Computed values

| formula | symmetry | method | result | measured |
|---|---|---|---|---|
| hexagonal Eu1 Re2 | No. 194 | r2SCAN meta-GGA | V/N 18.9 Å^3/atom | - |
| rhombohedral cuprous chromite | No. 166 | GGA-PBE | formation energy -1.42 eV per atom | formation enthalpy = -670.8 kJ/mol (delafossite 3R, powder, 298 K, third-law analysis of literature emf data with measured heat capacity) |
| hexagonal Ga1 Ni1 Ti1 | No. 194 | r2SCAN meta-GGA | volumetric mass density 7.19 g/cm^3; E$_{coh}$ per atom 4.61 eV per atom; D(E$_{F}$) 0.47 per eV per atom | - |
| cubic perovskite rubidium nickel fluoride | - | GGA-PBE | volumetric mass density 4.76 g/cm^3; energy above the convex hull of competing phases 8 meV atom⁻¹; E$_{coh}$ per atom 3.97 eV per atom | RbNiF3 (6H, P63/mmc): density = 4.742 g/cm³ (single crystal, X-ray density, X-ray diffraction) |
| tetragonal Cu5 Hf2 Li3 S8 | No. 111 | GGA-PBE | volumetric mass density 4.35 g/cm^3; E$_{coh}$ per atom 4.24 eV per atom | - |
| trigonal Li2 O2 Sr1 | No. 164 | HSE06 hybrid DFT | calculated energy gap 5.78 eV | - |
| RbFe2F7 | Cm | r2SCAN+U | total magnetic moment per atom 0.08 Bohr magnetons per atom | - |
| trigonal Al1 As1 Ca4 S4 | No. 156 | HSE06 hybrid DFT | calculated energy gap 2.57 eV | - |
| orthorhombic K2 Pd3 S4 | No. 69 | r2SCAN meta-GGA | volumetric mass density 4.12 g/cm^3; energy above the convex hull of competing phases -31 meV atom⁻¹; E$_{coh}$ per atom 3.71 eV per atom | - |
| tetragonal Cl4 I2 Rb2 Re1 | No. 87 | r2SCAN+rVV10 | V/N 31.8 Å^3/atom | - |
| rhombohedral Al2 B2 Li1 | No. 166 | GGA-PBE | total magnetic moment per atom 0.00 Bohr magnetons per atom | - |
| orthorhombic Ca2 Si3 Tb3 | No. 63 | r2SCAN meta-GGA | formation energy -0.67 eV per atom | - |
| tetragonal Al1 Be1 Mn4 V2 | No. 129 | r2SCAN meta-GGA | largest atomic magnetic moment 3.23 μ_B; saturation magnetisation μ_0M_s 0.91 T; absolute DOS spin polarization at E$_{F}$ 15 % | - |
| trigonal Ge1 H1 In1 Ra1 | No. 156 | r2SCAN meta-GGA | K$_{0}$ 41 GPa | - |
| monoclinic K1 Pt1 Te2 | No. 12 | GGA-PBE | volumetric mass density 6.39 g/cm^3; energy above the convex hull of competing phases 48 meV atom⁻¹; E$_{coh}$ per atom 3.42 eV per atom | - |
| trigonal zinc tantalate | No. 149 | HSE06 hybrid DFT | calculated E$_{g}$ (direct) 4.64 eV | ZnTa2O6 (Pbcn): band gap = 4.36 eV |